MgNiO2 (space group I41/amd) (+2% biaxial strain in the (001) plane) was studied in rigid-ion Morse (force field) (remark: not the ground state), where its lowest ω_opt(Γ) (< 0 if imaginary) equals 171.8 cm⁻¹.

Within HSE06, cubic Li-Lu-Ni-Sn compound LiLuNiSn (space group F-43m) (-1% (001) biaxial strain) is found to have a calculated direct gap Eg,dir of 1.087 eV, a strain energy Es of 1.901 meV atom⁻¹ and a mean biaxial stress (tension positive) of -1.858 GPa.

Mo5Al (space group P2/m) was studied in SCAN+rVV10, where its volume equals 15.3 Å³/atom.

Within HSE06, triclinic CsSiS3 (space group P-1) (+1.5% strain along the [100] axis, no transverse cell relaxation) is found to have a calculated VBM–CBM gap of 3.32 eV.

orthorhombic La2Ag3AuSi4 (lanthanum silver gold silicide) (space group C222) was studied in PBEsol, where its lowest ω_opt(Γ) (< 0 if imaginary) equals 74.78 cm⁻¹.

Within LDA, rhombohedral ordered Bi2Se0.5Te2.5 (space group R-3m) (+1.6% strain applied along the [1-100] axis) is found to have a strain energy Es of 1.390 meV atom⁻¹ and an applied uniaxial stress (σ > 0 for tension) of 0.876 GPa.

Experiment gives unstrained Pt3Ag (Pm-3m) a volume of 14.83 Å³/atom (diffraction). Within PBEsol, L12 Pt3Ag (space group Pm-3m) (+0.8% strain applied along the [001] axis) is found to have a volume of 15.3 Å³/atom.

monoclinic Al-Ru compound AlRu (space group P2_1/m) (with the lattice vectors of AlCu) was studied in PBEsol+DMFT, where its highest long-lived on-site d-electron moment in the paramagnetic (PM) phase equals 0.150 μ_B and its largest instantaneous d-shell magnetic moment equals 1.415 μ_B.

rhombohedral KZn2BSe3Cl2 (space group R32) was studied in LDA, where its E_f equals -0.80 eV/atom.

Experimentally, unstrained Li2O (antifluorite, Fm-3m) has a highest zone-centre phonon of 520 cm⁻¹ (powder, Raman spectroscopy). Within r2SCAN, tetragonal dilithium oxide (space group P4_2/mnm) (-3.6% (110) biaxial strain) (remark: without LO-TO splitting) is found to have a highest optical phonon frequency at Γ of 778 cm⁻¹.

orthorhombic Pd-Cu compound Pd3Cu (space group Pmm2) was studied in r2SCAN, where its density of states within about 0.2 eV of the Fermi energy equals 1.376 states/eV per atom, its mean Fermi velocity ⟨vF⟩ equals 2.479 10⁵ m/s, its shear modulus (VRH average) equals 45.87 GPa, its VRH Young's modulus equals 126.7 GPa, its VRH Poisson's ratio equals 0.381 and its longitudinal acoustic velocity (polycrystalline average) equals 4.621 km/s.

Within PBEsol, CdZrNi2 (space group P4/mmm) is found to have a K0 of 127 GPa.

Within BEEF-vdW, rhombohedral Sr3La4O9 (strontium lanthanum oxide) (space group R3) is found to have an E_f of -3.19 eV/atom.

NbTiC2 (space group Pmmn) was studied in PBEsol, where its density of states within about 0.2 eV of the Fermi energy equals 0.315 states/eV per atom, its shear modulus (VRH average) equals 214.4 GPa, its VRH Young's modulus equals 517.6 GPa, its VRH Poisson's ratio equals 0.207, its longitudinal acoustic velocity (polycrystalline average) equals 9.428 km/s and its polycrystalline shear wave velocity equals 5.730 km/s.

cubic La-Ag-Cu compound LaAgCu4 (space group F-43m) was studied in LDA, where its volume equals 14.9 Å³/atom.

Within PET-MAD-S 1.6+D3(BJ) (machine-learned potential), SrCu2Te2 (space group I4/mmm) (+1.2% uniaxial strain along [100]) is found to have a lowest ω_opt(Γ) (< 0 if imaginary) of 46.73 cm⁻¹.

Within r2SCAN, tetragonal Zr4AuGe (zirconium gold germanide) (space group I422) is found to have a ρλ product along [001] of 12.09 10⁻¹⁶ Ω m².

Within r2SCAN, AuGaSTe (space group I212121) (on the lattice of AgGaSTe) (remark: without LO-TO splitting) is found to have a highest optical phonon frequency at Γ of 315 cm⁻¹.

rhombohedral PbSn4Te5 (lead tin telluride) (space group R-3m) was studied in PBEsol (remark: without LO-TO splitting), where its highest optical phonon frequency at Γ equals 134 cm⁻¹.

RaSrSTe (space group R3m) (+2% uniaxial strain along [0001]) was studied in PBEsol, where its volume equals 35.5 Å³/atom.

Within BEEF-vdW, tetragonal Au2CdSiTe4 (space group I-42m) (remark: without LO-TO splitting) is found to have a highest optical phonon frequency at Γ of 313 cm⁻¹.

Within GW (G0W0@HSE06), monoclinic BeCdSe2 (beryllium cadmium selenide) (space group Cm) (under an applied pressure of 1 GPa) is found to have a calculated direct gap Eg,dir of 3.020 eV.

Within HSE06, tetragonal LaRu2Al2B (lanthanum ruthenium aluminum boride) (space group P4/mmm) is found to have a density of states within about 0.2 eV of the Fermi energy of 0.281 states/eV per atom.

Measurements on SrMoO4 (I41/a) find a formation enthalpy of -370 kcal/mol (298 K). rhombohedral strontium molybdate(VI) (space group R-3m) was studied in N12, where its E_f equals -2.12 eV/atom.